{"formula": "IrNiCuAl", "sg": "#99", "xc": "DFT (PBEsol)", "volume per atom [Å³/atom]": 12}
{"formula": "Cd2SSe", "sg": "#8", "xc": "Stillinger-Weber (force field)", "total energy with respect to the Pm-ordered phase [meV atom⁻¹]": 1.975}
{"formula": "ScSbSeTe2", "case": "2D sheet", "xc": "hybrid DFT (HSE06)", "theoretical E_g (direct) [eV]": 1.377}
{"formula": "Fe3Co2Mn", "sg": "#164", "case": "+2% biaxial (10-10) strain at constant perpendicular cell length", "xc": "PET-OMat-S (machine-learned potential)", "strain energy per atom [meV atom⁻¹]": 11.74, "average in-plane stress (tensile positive) [GPa]": 7.988}
{"formula": "YScN2", "sg": "#123", "xc": "PBE0", "theoretical E_g [eV]": 1.7}
{"formula": "Au", "sg": "#229", "xc": "DFT (r2SCAN)", "density of states within about 0.2 eV of the Fermi energy [states/eV per atom]": 0.272, "Fermi velocity averaged over the Fermi surface [10⁵ m/s]": 14.64}
{"formula": "AgBS2", "sg": "I-42d", "xc": "DFT (PBE)", "electron effective mass m* [m0]": 0.38}
{"formula": "B2 LuMg", "expt.": "volume = 25.89 Å³/atom (diffraction)", "xc": "DFT (PBE)", "volume per atom [Å³/atom]": 26}
{"formula": "Ta2NbVSi2", "sg": "#156", "xc": "PET-OMat-S (machine-learned potential)", "VRH shear modulus G [GPa]": 36.42, "Hill Young's modulus E_H [GPa]": 101.5, "elastic modulus C11 [GPa]": 217.5, "elastic modulus C12 [GPa]": 115.0, "elastic modulus C13 [GPa]": 134.6, "elastic modulus C33 [GPa]": 233.3}
{"formula": "Re2SSe3", "sg": "P-3m1", "xc": "PBE+D3(BJ)", "crystallographic density D_x [g/cm³]": 9.667, "average nearest-neighbor distance [Å]": 2.482, "unit cell dimension a [Å]": 3.166, "cell parameter along the c axis [Å]": 25.38, "average Re-site bond length (6 nearest neighbors) [Å]": 2.501}
{"formula": "KLaRu2O6", "sg": "P4/mmm", "case": "+2.4% uniaxial strain along [001]", "xc": "DFT (PBE)", "unit cell dimension a [Å]": 3.967, "cell parameter along the c axis [Å]": 7.919, "crystallographic density D_x [g/cm³]": 6.343, "average nearest-neighbor distance [Å]": 2.126, "shortest bond length from O to its first coordination sphere [Å]": 1.916, "d_max from O to its first coordination shell [Å]": 2.044}
{"formula": "TiMoCo4", "sg": "F-43m", "xc": "DFT (PBEsol)", "density of states within about 0.2 eV of the Fermi energy [states/eV per atom]": 1.733, "spin polarization around the Fermi energy [%]": -3.06, "largest on-site spin moment [μB]": 0.149}
{"formula": "Sn5SSeTe3", "sg": "#107", "case": "(110) in-plane biaxial strain of +3%", "xc": "DFT (PBE)", "perpendicular strain ε_⊥ along the (110) normal [%]": -0.408}
{"formula": "Fe3NiC4", "sg": "Cm", "xc": "DFT (PBE)", "net spin moment [μ_B/atom]": 0.7}
{"formula": "Zn4SSeTe2", "sg": "#38", "xc": "DFT (PBEsol)", "crystallographic density D_x [g/cm³]": 5.385, "average nearest-neighbor distance [Å]": 2.439, "unit cell dimension a [Å]": 8.192, "b lattice parameter [Å]": 8.190, "cell parameter along the c axis [Å]": 11.54, "average Zn-site bond length (4 nearest neighbors) [Å]": 2.509}
{"formula": "Cd8Se3Te5", "sg": "#6", "case": "Pm ordering, 54% unlike pairs", "xc": "DFT (r2SCAN)", "total energy with respect to the Pm configuration with 46% unlike-atom pairs [meV atom⁻¹]": -2.308}
{"formula": "Zn2Sn3O8", "sg": "C2/m", "case": "at 3 GPa", "xc": "rigid-ion Morse (force field)", "volume per atom [Å³/atom]": 12}
{"formula": "CuCl2", "case": "sheet, +3% uniaxial strain in its plane, at right angles to a shortest lattice vector, other dimensions held", "xc": "PBEsol+U", "remark": "doubtful: it relaxed to a cell whose proportions differ from the given one's by over 8%", "net spin moment [μ_B/atom]": 0.3}
{"formula": "PtCuAl2", "sg": "P4mm", "xc": "PET-OMat-S (machine-learned potential)", "frequency of the lowest Γ-point optical mode (negative values denote imaginary frequencies) [1/cm]": 85.11}
{"formula": "SiGa", "sg": "#216", "xc": "DFT (PBEsol)", "volume per atom [Å³/atom]": 22}
{"formula": "BiAsSeTe2", "sg": "R3m", "xc": "optB88-vdW", "frequency of the lowest Γ-point optical mode (negative values denote imaginary frequencies) [1/cm]": 39.76}
{"formula": "δ-HfN", "case": "(001) in-plane biaxial strain of +1.5%", "xc": "DFT (PBEsol)", "density of states within about 0.2 eV of the Fermi energy [states/eV per atom]": 0.300, "Fermi velocity averaged over the Fermi surface [10⁵ m/s]": 10.87, "strain energy per atom [meV atom⁻¹]": 10.67, "average in-plane stress (tensile positive) [GPa]": 9.606}
{"formula": "TaRuRhCo", "sg": "Pmmm", "case": "+3% uniaxial strain along [010]", "xc": "DFT (PBEsol)", "remark": "without LO-TO splitting", "highest Γ-point phonon frequency [1/cm]": 226}
{"formula": "ZnHgSTe", "sg": "#25", "case": "applied [100]–[001] shear of +1.5%", "xc": "PET-OMat-S+D3(BJ) (machine-learned potential)", "strain energy per atom [meV atom⁻¹]": 0.500, "tangential stress [GPa]": 0.376}